{"compound": "CoSnCl5F", "space_group": "P1", "method": "HSE", "remark": "without LO-TO splitting", "highest phonon wavenumber at q = 0 (without LO–TO splitting) [cm^-1]": 413}
{"compound": "SrY2F8", "space_group": "C2/m", "system": "uniaxially strained by -1.5% along [001]", "method": "GGA-PBEsol", "remark": "without LO-TO splitting", "highest phonon wavenumber at q = 0 (without LO–TO splitting) [cm^-1]": 452}
{"compound": "MgYAlGe2", "space_group": "P3m1", "method": "LDA", "remark": "without LO-TO splitting", "highest phonon wavenumber at q = 0 (without LO–TO splitting) [cm^-1]": 311}
{"compound": "bismuth selenide bromide", "space_group": "R3m", "method": "r2SCAN+D3(BJ)", "remark": "without LO-TO splitting", "highest phonon wavenumber at q = 0 (without LO–TO splitting) [cm^-1]": 187, "expt.": "BiSeBr (Pnma): highest zone-centre phonon 180 cm⁻¹ (film, Raman)"}